DFT results

Compound	Space group	Method	Remark	Bulk modulus K [GPa]	measured
Zr4N	Pm-3m	r²SCAN	-	137	-
AlW$_{2}$	I4/mcm	GGA-PBEsol	-	244	-
CdAgAsO$_{4}$	I-4	MACE-MPA-0 (machine-learned potential)	-	34	-
Sr2BeAs2	Cmc21	GGA-PBEsol	-	44	-
Ru$_{9}$W$_{2}$Mo	P-3m1	GGA-PBEsol	-	336	-
dibarium germanate	Ama2	GGA-PBEsol	-	70	-
Ag$_{2}$Te$_{2}$Se	C2/m	PET-MAD-S 1.6 (machine-learned potential)	-	56	-
BiCaNa	F-43m	DFT-LDA	-	30	-
SnGeSi$_{8}$	Cm	GGA-PBEsol	-	84	-
AuAg$_{2}$Zr	I4/mmm	GGA-PBEsol	-	143	-
ScVO4	P2/c	GGA-PBEsol	-	165	ScVO4 (zircon, I41/amd): bulk modulus = 178 GPa (300 K, high-pressure powder XRD)
Ca$_{2}$LiPO	P4/mmm	GGA-PBEsol	-	72	-
HfSnO$_{3}$	P2$_{1}$/m	r²SCAN	-	94	-
CoPt$_{2}$Mo	P4/mmm	GGA-PBEsol	-	271	-
HgNaKTe$_{2}$	I-4m2	GGA-PBEsol	-	20	-
Ba$_{2}$STe	R-3m	GGA-PBEsol	-	38	-
HP3-silicon(IV) sulfide	-	GGA-PBEsol	-	27	-
LaInS3	Pnma	PET-OMat-S (machine-learned potential)	-	62	-
Ti$_{3}$Se$_{2}$S$_{4}$	C2/m	HSE06+D3(BJ)	-	49	-
GaPt$_{4}$Cd$_{3}$	I4/mmm	GGA-PBEsol	-	176	-
Ru$_{3}$Ag$_{2}$Co$_{3}$	P3m1	GGA-PBEsol	not the ground state	214	-
Co$_{2}$V$_{3}$Zr	Fmm2	HSE	-	195	-
hexagonal titanium diboride	-	GGA-PBEsol	-	265	bulk modulus = 244 GPa
In$_{2}$Ir	P-62m	PET-MAD-S 1.6 (machine-learned potential)	-	96	-
Ga$_{3}$InAu$_{4}$Hf$_{4}$	P-43m	HSE12	-	134	-
VTiN	P3m1	MACE-MPA-0 (machine-learned potential)	-	176	-
Sn$_{3}$Al$_{2}$SiO$_{11}$	P1	rVV10	-	38	-
WNbSSe$_{3}$	P3m1	HSE06+D3(BJ)	-	67	-
GaCo$_{2}$Mg$_{3}$	P4/mmm	HSE	doubtful: it relaxed to a cell whose proportions differ from the given one's by over 8%	59	-
W4Ag	I4/mmm	MACE-MPA-0 (machine-learned potential)	-	222	-
AlNaP$_{2}$Se$_{6}$	C2	rVV10	-	26	-
Al$_{2}$In$_{2}$PSb$_{3}$	R3m	HSE	-	54	-